{"compound": "ZrMn3Si8B48", "space_group": "Pm", "method": "r2SCAN", "volume [Å³/atom]": 9}
{"compound": "In1 N5 Ti3", "space_group": "P1̄", "method": "r2SCAN", "volume [Å³/atom]": 16}
{"compound": "Mo1 Se4", "space_group": "Cccm", "method": "r2SCAN+rVV10", "volume [Å³/atom]": 23}
{"compound": "Ca1 Fe14 Mn2 O24", "space_group": "C2/m", "method": "r2SCAN+U", "volume [Å³/atom]": 11}
{"compound": "Mg3 P4 W1", "space_group": "P1̄", "method": "r2SCAN+rVV10", "volume [Å³/atom]": 18}
{"compound": "Au2HfO5", "space_group": "P21/c", "method": "r2SCAN", "volume [Å³/atom]": 13}
{"compound": "Ca1 Ge4 In3", "space_group": "Im3̄m", "method": "r2SCAN", "volume [Å³/atom]": 22}
{"compound": "Fe2 Mg1 Sr1", "space_group": "Cmmm", "method": "r2SCAN", "volume [Å³/atom]": 24}
{"compound": "zinc telluride", "space_group": "Pnnm", "experiment": "ZnTe (F-43m): volume = 28.22 Å³/atom (diffraction)", "method": "r2SCAN+rVV10", "volume [Å³/atom]": 28}
{"compound": "Ta3Mo3C", "space_group": "P21/m", "system": "no spin", "method": "r2SCAN", "volume [Å³/atom]": 15}
{"compound": "La3Ga2P", "space_group": "Cmmm", "method": "r2SCAN", "volume [Å³/atom]": 29}
{"compound": "Co2 Y2 Zr1", "space_group": "P4/mbm", "method": "PBEsol", "volume [Å³/atom]": 20}
{"compound": "N3 Sb1 Ti3", "space_group": "P4/mmm", "system": "spin-restricted", "method": "r2SCAN", "volume [Å³/atom]": 13}
{"compound": "Si4 Ti3", "space_group": "Cmcm", "method": "r2SCAN", "volume [Å³/atom]": 15}
{"compound": "Ag2 O5 Sb1 Sc1", "space_group": "P3", "method": "r2SCAN+rVV10", "volume [Å³/atom]": 13}
{"compound": "Si1 Ti8", "space_group": "P6/mmm", "method": "r2SCAN", "volume [Å³/atom]": 16}
{"compound": "Mg1 O4 Sn1 Zr1", "space_group": "P2₁/c", "method": "r2SCAN+rVV10", "volume [Å³/atom]": 14}
{"compound": "Bi2O3", "space_group": "P3", "system": "no spin", "experiment": "Bi2O3 (P-421c): volume = 16.88 Å³/atom (diffraction)", "method": "r2SCAN", "volume [Å³/atom]": 20}
{"compound": "Al2RuVO6", "space_group": "R3", "method": "r2SCAN+U", "volume [Å³/atom]": 9}
{"compound": "Hf1 Mg1 O6 Sc1 Ti1", "space_group": "R3", "method": "r2SCAN", "volume [Å³/atom]": 11}
{"compound": "Al1 Mg1 Sb1", "space_group": "Cm", "method": "r2SCAN+rVV10", "volume [Å³/atom]": 25}
{"compound": "Mo1 P2 S2", "space_group": "P3m1", "method": "r2SCAN+rVV10", "volume [Å³/atom]": 19}
{"compound": "Au1 Ga3 O6", "space_group": "P2/m", "method": "r2SCAN", "volume [Å³/atom]": 14}
{"compound": "Cr1 Nb1 Ru1 Se6", "space_group": "P1", "method": "r2SCAN+rVV10", "volume [Å³/atom]": 21}
{"compound": "Fe1 Pd1 Ti2", "space_group": "Fm3̄m", "method": "r2SCAN", "volume [Å³/atom]": 15}
{"compound": "Ni1 Pd8 Sr3", "space_group": "P6̄m2", "method": "PBEsol", "volume [Å³/atom]": 18}
{"compound": "Pd6 Te1", "space_group": "R3̄m", "method": "r2SCAN", "volume [Å³/atom]": 16}
{"compound": "B1 Bi1 Mn1 Y2", "space_group": "C2/m", "method": "r2SCAN+rVV10", "volume [Å³/atom]": 21}
{"compound": "CoSn2Si2", "space_group": "P-3", "method": "r2SCAN", "volume [Å³/atom]": 21}
{"compound": "gold(III) fluoride", "space_group": "P6₁22", "system": "spin-restricted", "method": "r2SCAN+rVV10", "volume [Å³/atom]": 15}
{"compound": "Hg1 O18 W6", "space_group": "Pmc2₁", "method": "HSE06", "volume [Å³/atom]": 15}
{"compound": "Ba2 Mo1 N2", "space_group": "I4/m", "method": "r2SCAN", "volume [Å³/atom]": 23}